compound	symmetry	case	theory	volume per atom [Å^3/atom]	lab value
TiNb2CN2	Imm2	+0.75% uniaxial strain along [001]	PET-OMAD-S (machine-learned potential)	10.4	-
BaSrZrSnO$_{6}$	F$\bar{4}$3m	(001)-plane biaxial strain: +1%	PET-MAD-S 1.6 (machine-learned potential)	14.4	-
ZrFeBC	P4mm	-	DFT-PBEsol	10.6	-
TiTaGeSi$_{3}$	C222	(010)-plane biaxial strain: -1.5%	DFT-PBEsol	14.1	-
perovskite KZnF3	Pm-3m	-2.25% uniaxial strain along [001]	DFT-PBEsol	13.1	unstrained KZnF3 (Pm-3m): volume = 13.29 Å³/atom (diffraction)
Ba3ZrTi2O9	P4mm	-1.2% uniaxial strain along [100]	PET-OMat-S (machine-learned potential)	13.9	-
Pb$_{5}$S$_{2}$Se$_{3}$	C2/m	-	DFT-PBEsol	27.3	-
B11 TiCu	-	-	DFT-r2SCAN	14.2	volume = 14.22 Å³/atom (diffraction)